Calculated properties

[mBEEF] triclinic Mg2HgZnSeTe3 (P1) (remark: doubtful: it includes the strain energy of another functional's geometry): ΔE_f = -0.75 eV per atom
[MACE-MPA-0 (machine-learned potential)] orthorhombic Cu2HgGeS4 (Ama2): volume per atom = 20.8 Å³/atom [expt.: Cu2HgGeS4 (I-42m): volume 19.84 Å³/atom (diffraction)]
[HSE06] monoclinic MgCd2Hg2Se5 (C2/m): density of electronic states g(E) within roughly 0.2 eV on either side of the Fermi level = 0.152 states/eV per atom
[PET-OMat-S (machine-learned potential)] LaPt2Zn3 (P6/mmm): stiffness matrix element C44 = 37.78 GPa, Poisson's ratio (Voigt–Reuss–Hill average) = 0.324, v_L (polycrystal) = 3.839 km/s, transverse elastic wave velocity in the polycrystal = 1.958 km/s, Debye temperature from elastic constants = 246.6 K
[GAM] trigonal BaCuTeO6 (P312): ΔE_f = -1.05 eV per atom
[PET-MAD-S 1.6+D3(BJ) (machine-learned potential)] HfPt2S3Se3 (P3m1): ΔE_f = -0.85 eV per atom
[LDA] orthorhombic InGa4P4Sb (Imm2), biaxial ε_∥ = +2%, (001) plane (remark: doubtful: the gap is so narrow that the bands may be crossed or inverted): computed direct band gap = 0.083 eV
[sX-LDA] hexagonal HfWN2 (P-6), +1.6% biaxial strain in (10-10), no Poisson relaxation: computed energy gap = 0.00 eV
[HSE12s] tetragonal AgCd5 (I4/mcm): volume per atom = 22.7 Å³/atom
[PET-OMAD-S (machine-learned potential)] Sn2Si6C7Ge (R3m) (remark: without LO-TO splitting): highest-frequency Γ mode without LO–TO splitting = 867 cm⁻¹
[HSE06] monoclinic InB3NP3 (Pm): computed energy gap = 0.00 eV
[PBEsol] trigonal K2MgCoH6 (P-3m1): lowest zone-center optical phonon frequency (negative if imaginary) = 97.26 cm⁻¹
[r2SCAN] cubic PbCa3O4 (Pm-3m): hole effective mass (harmonic mean over directions) = 0.136 m₀, polycrystalline shear modulus in the Voigt-Reuss-Hill approximation = 64.47 GPa, E_VRH = 162.2 GPa, stiffness matrix element C11 = 210.9 GPa, stiffness matrix element C12 = 61.95 GPa
[r2SCAN] SrAl2O4 (P21), -1% biaxial strain in the (100) plane: strain energy = 1.378 meV per atom, direction-averaged in-plane stress σ_ip (positive for tension) = -1.373 GPa
[PBEsol] Sn2Hg2SeTe3 (R-3m): volume per atom = 27.7 Å³/atom
[HSE06] rhombohedral LaAlGa2O6 (R-3) (remark: doubtful: it includes the strain energy of another functional's geometry): ΔE_f = -2.67 eV per atom
[r2SCAN] rhombohedral CoNi3GeSi3 (R3), biaxial ε_∥ = +3%, (0001) plane: density of electronic states g(E) within roughly 0.2 eV on either side of the Fermi level = 0.321 states/eV per atom, strain energy = 17.81 meV per atom, direction-averaged in-plane stress σ_ip (positive for tension) = 7.877 GPa
[r2SCAN] cubic BaPdSi (P213): volume per atom = 25.1 Å³/atom
[GFN1-xTB (tight binding)] monoclinic Si2CGe (C2/m) (remark: doubtful: a label or description may not fit the structure that was computed): volume per atom = 17.7 Å³/atom
[r2SCAN] orthorhombic tantalum(V) nitride (Cmcm), +3% [001] uniaxial strain: a = 3.838 Å, unit cell dimension b = 10.24 Å, lattice parameter c = 10.62 Å, D_calc = 9.755 g/cm^3, ⟨d_NN⟩ = 1.995 Å, distance from nitrogen to the closest atom in its first coordination shell = 1.952 Å [expt.: Ta3N5 (Cmcm): a = 3.893, b = 10.264, c = 10.264 Å (diffraction, on the paper's own axes); unstrained Ta3N5 (Cmcm): density 9.85 g/cm³]
[PBEsol+DMFT] tetragonal ZrMn2Pd9 (P4/mmm), -1.2% [100] uniaxial strain: largest persistent d-electron local moment in the paramagnet = 4.058 Bohr magnetons, largest instantaneous d-shell magnetic moment = 4.144 Bohr magnetons
[r2SCAN] In2Si2O7 (C2/m), -4.5% biaxial strain in the (010) plane, other dimensions held: strain energy = 69.63 meV per atom, direction-averaged in-plane stress σ_ip (positive for tension) = -21.98 GPa
[r2SCAN] rhombohedral CsInS2 (R-3m): effective mass of electrons = 0.24 m₀
[HSE06] orthorhombic W2Ru5Ni (Amm2): volume per atom = 13.5 Å³/atom